DFT results

crystal  space group  case  measured  functional  volume [Å³/atom]
niobium nitride NbN  #186  -  NbN (Fm-3m): volume 10.47 Å³/atom (diffraction)  PET-OMAD-S (machine-learned potential)  12.8
indium copper gallium oxide InCuGa$_2$O$_4$  #187  -  -  DFT-LDA  11.4
intermetallic Lu$_6$AuCd  #200  2 GPa  -  PET-OMat-S (machine-learned potential)  25.1
Ta$_2$Mo$_4$CN$_5$  #156  biaxially strained by +1% in the (0001) plane  -  DFT (PBE)  10.6
CoSiO$_3$  #148  -  CoSiO3 (Pbca): volume 10.62 Å³/atom (diffraction)  PBE+U  9.2
fluorite-type PtSn$_2$  -  -  volume 22.19 Å³/atom (diffraction)  MS2  22.1
ordered SrHf$_{0.5}$Zr$_{0.5}$O$_3$  #38  -  -  DFT (PBE)  14.4
GeSi$_2$O$_6$  #5  -  -  rigid-ion Morse (force field)  13.7